According to DFT (r2SCAN), SrInBi [P3m1] has a formation enthalpy of -0.65 eV/atom. At the DFT (r2SCAN) level, Zn₂HgMgSe₄ [I-42m] shows a formation enthalpy of -0.84 eV/atom. According to DFT (PBEsol), BiAgCs₂Cl₆ double perovskite [Fm-3m] has an atomic volume of 30.4 Å³/atom. In the lab, BiAgCs2Cl6 (Fm-3m) shows a volume of 31.43 Å³/atom (293 K, diffraction). According to DFT (r2SCAN), Cd₂MgO₃ [P-3m1] (+1.5% (0001) biaxial strain, out-of-plane dimension fixed) has an E_strained − E_unstrained of 5.094 meV atom⁻¹ and a mean biaxial stress (tension positive) of 4.768 GPa. According to vdW-DF-cx, Cd₂K₂OSe₂ [C2/m] has an atomic volume of 25.0 Å³/atom. At the DFT (r2SCAN) level, 2H-ZnSe shows an ω_max(Γ) of the simulation cell of 222.1 cm^-1. At the LAK level, Ti₅Sc [P-62m] shows an atomic volume of 19.1 Å³/atom. According to r2SCAN+D3(BJ), HfPt2Se5Te [P3m1] (-1.6% biaxial strain in the (0001) plane) has a lowest optical phonon frequency at Γ (imaginary shown as negative) of 18.48 cm^-1. According to DFT (PBEsol), Cd₂MgSe₃ [Cmc2₁] ((001) plane strained biaxially by +2%) has an E_strained − E_unstrained of 5.269 meV atom⁻¹ and a mean biaxial stress (tension positive) of 1.514 GPa. At the hybrid DFT (HSE06) level, AgTiF₆ [P-1] ((001) plane strained biaxially by +1%) shows an atomic volume of 15.9 Å³/atom. Experiment gives unstrained AgTiF6 (P-1) a volume of 14.10 Å³/atom (diffraction). According to DFT (PBEsol), Pb₂AgLiI₆ [R3] (external pressure of 6 GPa) has an atomic volume of 30.2 Å³/atom. According to Stillinger-Weber (force field), Zn₅S₄Se [Imm2] has a bulk modulus of 81 GPa. At the DFT (PBEsol) level, Ba2IrZnO6 [Fm-3m] (-1% biaxial strain in the (001) plane) (remark: not the ground state; doubtful: two programs disagree under PBEsol) shows a density of electronic states g(E) within roughly 0.2 eV on either side of the Fermi level of 0.387 states/eV per atom and a spin polarization ratio near the Fermi energy of 33.47 %. According to SOGGA, CdZn5Se6 [P3m1] (remark: doubtful: it includes the strain energy of another functional's geometry) has a formation enthalpy of -0.58 eV/atom. According to DFT (r2SCAN), ZnCdMg₂O₄ [I-42m] ((001) plane strained biaxially by +0.8%) has a relative change in the (001) interplanar spacing of -1.324 %. At the DFT (r2SCAN) level, VSi2 [Fddd] (-1.5% biaxial strain in the (100) plane) shows a longest V–neighbour distance in the first coordination sphere of 2.652 Å and a relative change in the (100) interplanar spacing of 0.528 %.